First-principles data

r²SCAN gives Hf2MoAg (space group Fm-3m) a ρ_calc of 12.56 g cm⁻³, a mean distance to the closest neighbouring atom of 2.888 Å, a unit cell dimension a of 6.669 Å and a mean Ag-site bond distance (CN = 8) of 2.888 Å.
optB86b-vdW gives InAl4P4N (space group R3m) (remark: doubtful: it includes the strain energy of another functional's geometry) a formation energy per atom of -0.50 eV per atom.
optB88-vdW gives Fr4ClBr3 (space group Pm-3m) (remark: without LO-TO splitting) a highest optical phonon frequency at Γ of 81 cm-1.
HSE06+D3 gives GeIBr2 (space group C2/m) (at 6 GPa) a largest I–ligand distance in the first coordination shell of 2.455 Å and a volume change of -31.95 %.
GFN1-xTB (tight binding) predicts that In2Ga3As4Sb (space group R3m) (-1% biaxial strain in the (0001) plane) has a strain-induced change in total energy of 1.553 meV atom⁻¹ and an average in-plane stress (tensile positive) of -0.980 GPa.
rVV10 gives ZrVI6 (space group P-31m) (at 2 GPa) (remark: not the ground state; without LO-TO splitting) a highest optical phonon frequency at Γ of 220 cm-1.
r²SCAN gives La2Ir3Ge (space group R-3m) a calculated bandgap energy of 0.00 eV.
TASK predicts that Sc2InAl2N5 (space group R-3m) has a harmonic mean of the directional hole effective masses of 0.634 m0.
MACE-MPA-0 (machine-learned potential) gives PtNi2Si4 (space group R-3m) a compression modulus of 168 GPa.
MACE-MPA-0 (machine-learned potential) gives MgTiO3 (space group Pnma) (on the lattice of MgSiO3) (remark: without LO-TO splitting) a highest optical phonon frequency at Γ of 949 cm-1. Experiment gives unstrained MgTiO3 (R-3) a highest zone-centre phonon of 714 cm⁻¹ (powder, 293 K, Raman spectroscopy).
HSE gives V3Cr4W5 (space group Imm2) a formation energy per atom of 0.30 eV per atom.
r²SCAN gives HgSnZn2Te4 (space group I-4) a V/N of 34.1 Å^3/atom.
GGA-PBEsol gives delafossite CuGaO2 (space group R-3m) (+1.6% uniaxial strain along [0001]) a lowest ω_opt(Γ) (< 0 if imaginary) of 130.2 cm-1, a ⟨ε_∞⟩ of 6.003, an isotropically averaged refractive index n(λ → ∞) of 2.450 and a birefringence (n_e − n_o) of -0.279.
PET-OMAD-S (machine-learned potential) gives loellingite FeAs2 (at 2 GPa) a compression modulus of 151 GPa.
vdW-DF3-opt2 predicts that SrAu (space group R-3m) has a V/N of 34.8 Å^3/atom. When SrAu (P21/m) is measured, the volume is 29.10 Å³/atom (diffraction).
PBE0 predicts that Mg3HgSe4 (space group Cmmm) has a calculated E_g (direct) of 1.010 eV.
GGA-PBEsol predicts that IrSi (space group Pnma) (on the lattice of NiSi) has a DOS within ~0.4 eV of E_F of 0.459 states/eV per atom.
GGA-PBEsol gives MgCuZn (space group Pm) a DOS within ~0.2 eV of E_F of 0.237 states/eV per atom, a polarization-averaged intraband plasma energy of 7.165 eV and a direction-averaged ρλ of 10.96 10⁻¹⁶ Ω m².
GGA-PBEsol gives Zn5S2SeTe2 (space group R3m) (remark: without LO-TO splitting) a highest optical phonon frequency at Γ of 324 cm-1.
PET-MAD-S 1.6 (machine-learned potential) predicts that Be3ZnSe4 (space group P-43m) has a V/N of 18.5 Å^3/atom.
TM predicts that KMg4SbBi2 (space group P4/mmm) (+0.8% uniaxial strain along [001]) has a calculated E_g (direct) of 0.742 eV.
HSE predicts that AuCrO2 (space group P63/mmc) (remark: not the ground state) has a calculated bandgap energy of 2.18 eV.
HSE predicts that Ba3ZrSnPbO9 (space group P3m1) has an average electron effective mass of 0.32 m0.
rVV10 predicts that InGaSe2 (space group P3m1) (+4.5% shear strain between [11-20] and [0001]) has a strain-induced change in total energy of 1.572 meV atom⁻¹ and a τ of 0.371 GPa.
r2SCAN+D4 gives CsGaPH (space group P3m1) a V/N of 22.8 Å^3/atom.
r²SCAN gives BaCuO2 (space group Cmcm) a maximum local spin moment of 0.567 μ_B.
HSE12 gives CdPt5Sb (space group P4/mmm) a DOS within ~0.2 eV of E_F of 0.291 states/eV per atom, a G_VRH of 63.90 GPa, a Hill-averaged Young's modulus of 173.0 GPa, an elastic stiffness constant C11 of 247.9 GPa, an elastic stiffness constant C12 of 169.3 GPa and an elastic stiffness constant C13 of 170.5 GPa.
BEEF-vdW predicts that ScAlN2 (space group R3m) (remark: without LO-TO splitting) has a highest optical phonon frequency at Γ of 676 cm-1.
rVV10 predicts that MnAl (space group P4/mmm) (at 5 GPa) (remark: without LO-TO splitting) has a highest optical phonon frequency at Γ of 363 cm-1.
HSE12 predicts that Al4BAs3P2 (space group R3m) has a calculated E_g (direct) of 1.566 eV.
r²SCAN gives altaite (PbTe) (+2.25% uniaxial strain along [110], other dimensions held) a lowest ω_opt(Γ) (< 0 if imaginary) of -33.57 cm-1.
GGA-PBEsol predicts that NbRuIr2 (space group P4/mmm) has a lowest ω_opt(Γ) (< 0 if imaginary) of 125.5 cm-1, a phonon contribution to the basal-plane electrical resistivity at 300 K of 9.581 μΩ cm, an e-ph resistivity at 300 K (I ∥ c) of 8.603 μΩ cm, a λ of 0.344 and a conduction-electron mean free path at 300 K of 10.72 nm.